{"formula": "tetragonal MnFe8Pt3Pd4", "sg": "P4mm", "xc": "DFT (PBEsol)", "volume [Å³/atom]": 13.2}
{"formula": "K3InF6", "sg": "I4/m", "xc": "PBEsol+D3(BJ)", "volume [Å³/atom]": 16.9, "measured": "K3InF6 (Fd-3): volume 17.36 Å³/atom (diffraction)"}
{"formula": "Fe4Co5", "sg": "I4/mmm", "xc": "HSE06 hybrid DFT", "volume [Å³/atom]": 11.8}
{"formula": "Ru9Pt", "sg": "P-6m2", "xc": "GFN1-xTB (tight binding)", "volume [Å³/atom]": 14.6}
{"formula": "tetragonal Ti2MoCo6Al3", "sg": "P4/mmm", "xc": "MACE-MPA-0 (machine-learned potential)", "volume [Å³/atom]": 12.4}
{"formula": "orthorhombic MnFeCo6", "sg": "Cmmm", "xc": "MEAM (force field)", "volume [Å³/atom]": 11.3}
{"formula": "tetragonal RhAu", "sg": "I41/amd", "xc": "optPBE-vdW", "volume [Å³/atom]": 16.2}
{"formula": "hexagonal PtCu15", "sg": "P-6m2", "xc": "r2SCAN meta-GGA", "volume [Å³/atom]": 11.8}
{"formula": "rhombohedral Mg2Cd2ZnSe5", "sg": "R3m", "xc": "r2SCAN meta-GGA", "volume [Å³/atom]": 21.2}
{"formula": "tetragonal PdCu2Al3", "sg": "P4/mmm", "case": "-1.6% isotropic strain within the (001) plane", "xc": "r2SCAN-L", "volume [Å³/atom]": 13.4}
{"formula": "BeZnGe2N4", "sg": "I-42m", "xc": "HSE06 hybrid DFT", "volume [Å³/atom]": 10.1}
{"formula": "cubic TiTaCr4", "sg": "F-43m", "xc": "r2SCAN meta-GGA", "volume [Å³/atom]": 13.4}